DFT results

## WMoO4 [Cmmm, no. 65], (100) slab, film thickness 13.9 Å
GGA-PBEsol results
calculated band gap E_g: 0.00 eV

## zircon-type calcium chromate(VI), (110) slab, film thickness 5.2 Å
B3LYP results
remark: doubtful
calculated band gap E_g: 4.29 eV

## zinc blende boron monophosphide
GW (G₀W₀@PBEsol) results
calculated band gap E_g: 1.81 eV
experiment: band gap 2.1 eV

## r-boron nitride [R3m, no. 160], 2D sheet, 2-layer stack
rev-vdW-DF2 results
calculated band gap E_g: 4.47 eV
experiment: BN (R3m): optical gap 6.15 eV (film, 1 layer, 4 K, deep-UV reflectance contrast)